At the GGA-PBE level, Zn3SO2 (Cmc2_1, orthorhombic) shows a maximum distance from Zn to its first-shell neighbors of 2.024 Å.
According to GGA-PBEsol, cuprite cuprous oxide (+6.75% shear deformation between [001] and [110]) has a calculated energy band gap of 0.47 eV. As measured, unstrained Cu2O (cubic, Pn-3m) has a band gap of 2.17 eV (298 K).
According to WC, GeSb2S4 (I-4m2, tetragonal) (remark: doubtful: it includes the strain energy of another functional's geometry) has an E_f of -0.20 eV atom⁻¹.
At the GGA-PBE level, CuAu-ordered Ga2PAs (P-4m2) shows a m_h* (harmonic average over directions) of 0.110 m₀.
At the PBE0 level, ordered Mg0.5Cd0.5Se0.75Te0.25 (P3m1, trigonal) ((0001) in-plane biaxial strain of +2.4%) shows a calculated energy band gap of 2.53 eV.
At the PBE+U level, Rb4NaFeO4 (Pmmn) shows a magnetization M of 0.50 μB per atom.
At the LDA level, PbSrCuO3 (Imm2, orthorhombic) shows a DOS within ~0.2 eV of E_F of 0.123 states/eV per atom.
According to r²SCAN, Ga3AlAsSb3 (P3m1) (remark: doubtful: it includes the strain energy of another functional's geometry) has an E_f of -0.26 eV atom⁻¹.
According to PBE+U, ordered Cd0.6Mg0.4S (R3m, rhombohedral) has a calculated direct band gap of 1.608 eV.
According to r²SCAN, hexagonal copper(II) selenide (under biaxial strain of +1.5% in the (0001) plane, other dimensions fixed) has a DOS within ~0.4 eV of E_F of 0.356 states/eV per atom, a strain energy E_s of 5.218 meV atom⁻¹ and a ⟨σ_∥⟩ (tension positive) of 2.886 GPa.
According to vdW-DF-cx, ordered Mg0.75Zn0.25O (P4/mmm, tetragonal) (uniaxial strain ∥ [001]: -3.6%) has a strain energy E_s of 10.72 meV atom⁻¹ and a uniaxial stress (tension positive) of -10.52 GPa.
According to GGA-PBEsol, NaBiS2 (I41/amd) (+2% biaxial strain in the (001) plane) has a cell volume per atom of 23.7 Å³ per atom.
At the GGA-PBE level, Er3MnCo5 (R-3, rhombohedral) shows a cell volume per atom of 16.2 Å³ per atom.
At the GGA-PBEsol level, TaSnS2Se2 (P-6m2, hexagonal) (remark: doubtful: it includes the strain energy of another functional's geometry) shows an E_f of -0.45 eV atom⁻¹.
According to GGA-PBE, LaPd2Si2 (I4/mmm, tetragonal) has a ρ of 7.326 g/cc, an average nearest-neighbour interatomic distance of 2.624 Å, a length of lattice vector a of 4.305 Å, a length of lattice vector c of 9.976 Å and an average Pd-site bond length (4 nearest neighbors) of 2.508 Å. Experimentally, it has a = 4.284, c = 9.862 Å (ThCr2Si2-type tetragonal, powder X-ray diffraction).
According to MS2, tin telluride (SnTe) (Fm-3m, cubic) (at the lattice parameters of GeTe) (remark: doubtful) has a DOS within ~0.2 eV of E_F of 0.111 states/eV per atom.